First-principles data

Within PBE, EuGdO$_{2}$Br in C2/m, no. 12 is found to have a volume of 21 Å³/atom.
Sc$_{3}$Ga$_{2}$Si in Cmcm, no. 63 was studied in r2SCAN, where its calculated band gap equals 0.0 eV.
Within r2SCAN+D4, AsHBr$_{2}$ in P2$_{1}$/c, no. 14 is found to have an energy of formation of -0.3 eV/atom.
a rutile MgF$_{2}$(101) slab in P4$_{2}$/mnm, no. 136 was studied in r2SCAN, where its surface energy equals 0.9 J/m2.
Within r2SCAN, LaPTe in P21/m is found to have a density of 5.75 g/cm³, an energy above competing phases of 27 meV/atom and a cohesive energy of 4.65 eV/atom.
Sc$_{2}$CI$_{2}$ in R$\bar{3}$m, no. 166 was studied in HSE06, where its calculated band gap equals 0.8 eV.
Sr2MnO2(BO3) in Ima2 was studied in a study of an altermagnet's splitting in HSE06 (with r2SCAN+U's k-mesh correction), where its mean altermagnetic splitting in HSE06 equals 0.010 eV.
Sr$_{7}$Fe$_{2}$O$_{10}$ in P$\bar{3}$m1, no. 164 was studied in the learned potential PET-OMATPES, at its own relaxed structure and not DFT's, where its volume in a learned potential, at its own relaxed structure equals 15.90 Å³ per atom, its formation energy in a learned potential, at its own relaxed structures equals -2.583 eV per atom and its energy above rivals in a learned potential, at its own relaxed structures equals 93 meV per atom.
Within r2SCAN, Na$_{2}$PrMn$_{2}$As$_{3}$ in I4/mmm, no. 139 is found to have a spin polarisation of a current along its best direction of 0.0 %, a largest altermagnetic splitting of 0.00 eV and a mean altermagnetic splitting of 0.000 eV.
HgSb in Pbca, no. 61 was studied in r2SCAN, where its net moment equals 0.0 μB/atom.
GeO$_{2}$ in R3, no. 146 was studied in HSE06, where its volume equals 18 Å³/atom. When GeO2 (P42/mnm) is measured, the volume is 9.22 Å³/atom (diffraction).
Within PBE, NaOH in Pnma, no. 62 is found to have a shear modulus of 10 GPa and a Young's modulus of 25 GPa.